Computed values

InB4N2As3 (space group No. 160) by TASK => mean density of states in a window of roughly ±0.2 eV centred on EF 0.116 states/eV per atom
CaNiCu (space group No. 74) by MS-PBEl => mean density of states in a window of roughly ±0.2 eV centred on EF 0.349 states/eV per atom
Ba2ZrFeO6 (space group No. 225) by DFT-PBEsol => mean density of states in a window of roughly ±0.2 eV centred on EF 0.385 states/eV per atom, spin polarization near the Fermi level -99.90 %, maximum local spin moment 1.619 μB
ZrV2B2 (space group I4/mmm) by TM => mean density of states in a window of roughly ±0.2 eV centred on EF 0.501 states/eV per atom
CrB-type YGe (space group Cmcm), +1.6% biaxial strain in the (001) plane, other dimensions held by DFT-PBEsol => mean density of states in a window of roughly ±0.2 eV centred on EF 0.494 states/eV per atom, average Fermi velocity 4.618 10⁵ m/s, ΔE vs. the undeformed cell 7.193 meV/atom, average of the two in-plane principal stresses (tension taken as positive) 3.161 GPa
TiCuB (space group No. 164) by r²SCAN+rVV10 => mean density of states in a window of roughly ±0.2 eV centred on EF 0.423 states/eV per atom
BaRuNiAs2 (space group I-4m2) by DFT-r2SCAN => mean density of states in a window of roughly ±0.2 eV centred on EF 0.794 states/eV per atom
Rh2CuInB (space group No. 123) by DFT-PBEsol => mean density of states in a window of roughly ±0.2 eV centred on EF 0.260 states/eV per atom, GH 70.01 GPa, isotropic Young's modulus in the Voigt–Reuss–Hill (VRH) scheme 187.6 GPa, single-crystal elastic constant C11 388.4 GPa, single-crystal elastic constant C12 132.9 GPa, single-crystal elastic constant C13 99.84 GPa
AgCuAl2 (space group No. 119) by BEEF-vdW => mean density of states in a window of roughly ±0.2 eV centred on EF 0.355 states/eV per atom, average Fermi velocity 10.01 10⁵ m/s, orientationally averaged unscreened plasma frequency 8.199 eV, bare in-plane plasma frequency ωp,ab 8.473 eV, c-axis Drude plasma frequency 7.622 eV, orientationally averaged ρλ figure of merit 8.032 10⁻¹⁶ Ω m²
MgLaAg2Cu2 (space group No. 164), in the MgLaAg2Zn2 lattice by AM05 => mean density of states in a window of roughly ±0.2 eV centred on EF 0.445 states/eV per atom
PbCrF6 (space group R-3) by MGGAC => mean density of states in a window of roughly ±0.2 eV centred on EF 0.493 states/eV per atom, spin polarization near the Fermi level 100 %, maximum local spin moment 2.132 μB
FeC2N2S2 (space group C2/m), +1.5% uniaxial strain along [100], other dimensions held by DFT (LDA) (remark: not the ground state) => mean density of states in a window of roughly ±0.2 eV centred on EF 0.641 states/eV per atom, spin polarization near the Fermi level -83.67 %, maximum local spin moment 3.359 μB [lab value: unstrained FeC2N2S2 (C2/m): ordered moment = 4.95 μB (for Fe, 10 K, neutron powder diffraction)]